Simulation summary

| crystal | space group | system | method | remark | ω_max(Γ) [cm^-1] | measured |
|---|---|---|---|---|---|---|
| orthorhombic silicon disulfide | Ibam, #72 | - | PET-OMAD-S+D3(BJ) (machine-learned potential) | without LO-TO splitting | 615 | highest zone-centre phonon 630 cm⁻¹ (bulk chain structure of edge-sharing tetrahedra, Raman) |
| 1T-HfSe2 | P-3m1 | at 4 GPa | PET-OMat-S+D3(BJ) (machine-learned potential) | without LO-TO splitting | 231 | - |
| rhombohedral barium titanate | - | under biaxial strain of -1.6% in the (10-10) plane | DFT-PBE | without LO-TO splitting | 544 | unstrained BaTiO3 (R3m): highest zone-centre phonon 522 cm⁻¹ (single crystal, Raman scattering) |
| carbon | - | nanosheet, isotropic in-plane strain of -2.4% | GFN1-xTB (tight binding) | without LO-TO splitting | 1662 | - |
| SnO | Pmn21 | +1% uniaxial strain along [001], other dimensions held | PBEsol+D3(BJ) | doubtful: it relaxed to a cell whose proportions differ from the given one's by over 8%; without LO-TO splitting | 457 | - |
| fluorite-type titanium hydride | - | under uniaxial strain of -2.4% in the [111] direction | DFT-PBEsol | without LO-TO splitting | 1364 | - |
| Ag3NbS4 | P-43m, #215 | - | AM05+U | without LO-TO splitting | 392 | - |
| ScInAl2O6 | R3 | +1% biaxial strain in the (11-20) plane | DFT-PBEsol | without LO-TO splitting | 672 | - |